Computed values

PET-OMat-S (machine-learned potential) gives Ni2P (Pnma, No. 62) a volume of 11.2 Å³ per atom. Measurements on Ni2P (P-62m) find a volume of 11.17 Å³/atom (diffraction).
MACE-MPA-0 (machine-learned potential) gives Cs2SnI6 (Fm-3m, No. 225) a bulk modulus of 9 GPa.
PET-OMat-S (machine-learned potential) gives LiRuCd2 (Fm-3m, No. 225) a volume of 17.1 Å³ per atom.
DFT-r2SCAN gives GaSc5N6 (Amm2) (-1.5% biaxial strain in the (001) plane) a volume of 12.9 Å³ per atom.
EAM (force field) gives CoCuAl3 (P3m1, No. 156) a bulk modulus of 90 GPa.
r2SCAN+D3(BJ) predicts that BiSb3Te6 (R3m) (remark: doubtful: it includes the strain energy of another functional's geometry) has a formation energy of -0.16 eV per atom.
DFT-PBE predicts that wurtzite BP (under biaxial strain of -0.5% in the (0001) plane) has a hole mass (harmonic mean over directions) of 0.368 m_e, an energy relative to the unstrained cell of 1.055 meV/atom and a mean in-plane stress, positive in tension of -2.340 GPa.
GFN1-xTB (tight binding) predicts that SiGe (Cm) has a shear modulus (Hill average) of 39.49 GPa and a Young's modulus (Hill average) of 101.2 GPa.
MACE-MPA-0 (machine-learned potential) predicts that CoPtPd2Si4 (Pm, No. 6) has a bulk modulus of 167 GPa.
PBE+D3(BJ) predicts that Bi2Sb4Se2Te7 (Cm) (+3% biaxial strain in the (100) plane, other dimensions held) has an energy relative to the unstrained cell of 14.05 meV/atom and a mean in-plane stress, positive in tension of 2.100 GPa.
PET-OMAD-S (machine-learned potential) predicts that CdC2Se2 (Pc, No. 7) has a bulk modulus of 63 GPa.
DFT-PBEsol gives delta′-NbN (under biaxial strain of +3% in the (0001) plane) (remark: without LO-TO splitting) a highest zone-center phonon of 636 cm⁻¹.
DFT (LDA) predicts that MgHgIn4S8 (F-43m, No. 216) has an electron effective mass of 0.08 electron masses.
rev-vdW-DF2 predicts that SnGe3Se3Te (Pm, No. 6) has a lattice constant a of 4.441 Å, a lattice constant b of 4.053 Å, a lattice constant c of 11.40 Å, a density of 5.672 g/cm³, a mean distance to the nearest neighbour of 2.633 Å and a β of the conventional cell of 90.78 °.
MACE-MPA-0 (machine-learned potential) gives As2O5 (Cmmm, No. 65) a formation energy of -0.99 eV per atom. In the lab, As2O5 (P212121) shows a formation enthalpy of -217.9 kcal/mol (291 K).
DFT-PBE predicts that CoAl (Pm-3m) (on the lattice of IrAl) has a largest spin moment on one atom of 0.004 μB, a Poisson's ratio (Hill average) of 0.197, a longitudinal speed of sound in a polycrystal of 5.740 km/s, a transverse speed of sound in a polycrystal of 3.527 km/s and an elastic Debye temperature of 483.4 K. As measured, unstrained CoAl (Pm-3m) has a Debye temperature of 630 K (calorimetric, adiabatic low-temperature calorimetry).
TPSS predicts that KYCd2Cl8 (Cm, No. 8) has a calculated smallest direct gap of 3.543 eV.
DFT-PBE predicts that HfTiO4 (P-4m2, No. 115) has a calculated smallest direct gap of 2.468 eV.
DFT-PBEsol gives Cs2LiBiBr6 (P4/mmm, No. 123) a density of 4.444 g/cm³, a mean distance to the nearest neighbour of 2.963 Å, a lattice constant a of 5.630 Å, a lattice constant c of 11.33 Å and a mean distance from the Br site to its 2 nearest neighbours of 2.821 Å.
LAK gives Pb3CdS4 (R-3m, No. 166) (remark: doubtful: it includes the strain energy of another functional's geometry) a formation energy of -0.72 eV per atom.
optB88-vdW gives BiSbO2Te2 (Cmmm) a volume of 25.5 Å³ per atom.
PET-OMAD-S (machine-learned potential) predicts that Ti3W3Al2C4 (P3m1, No. 156) has a formation energy of -0.55 eV per atom.
PET-OMat-S (machine-learned potential) gives Hf2NbVO8 (Cmm2, No. 35) (under uniaxial strain of -3% in the [100] direction) a volume of 12.0 Å³ per atom.
DFT-PBEsol predicts that ZrWSn2S8 (C2/m, No. 12) has a calculated band gap of 0.00 eV.
revTPSS gives SnWO5 (Pmn2_1, No. 31) a calculated smallest direct gap of 1.294 eV.
DFT-r2SCAN predicts that Hf2PtNiGe2 (P-4m2, No. 115) has a formation energy of -0.93 eV per atom.
DFT-PBE gives RuAl2 (I4/mmm, No. 139) a shear modulus (Hill average) of 120.4 GPa, a Young's modulus (Hill average) of 290.8 GPa, an elastic constant C11 of 287.5 GPa, an elastic constant C12 of 106.4 GPa, an elastic constant C13 of 108.4 GPa and an elastic constant C33 of 269.8 GPa.
PBE0@PBE predicts that YLuO3 (P63/mmc) (-3.6% uniaxial strain along [0001]) has a calculated smallest direct gap of 5.700 eV.
PBEsol+D3 gives Sb2Se3 (Pnma, No. 62) a calculated band gap of 0.76 eV. Measurements on Sb2Se3 (Pnma) find a band gap of 1.2 eV (orthorhombic).
PET-OMAD-S (machine-learned potential) predicts that YIn2AlN4 (P2/m, No. 10) (remark: without LO-TO splitting) has a highest zone-center phonon of 627 cm⁻¹.
DFT-PBEsol gives full-Heusler MnCo2Si a formation energy of -0.46 eV per atom. As measured, it has a formation enthalpy of -169 kJ/mol (at 298 K, by direct synthesis calorimetry).
DFT-PBE predicts that a 2D sheet of Mg2SnSe6S (remark: doubtful) has a hole mass (harmonic mean over directions) of 0.886 m_e.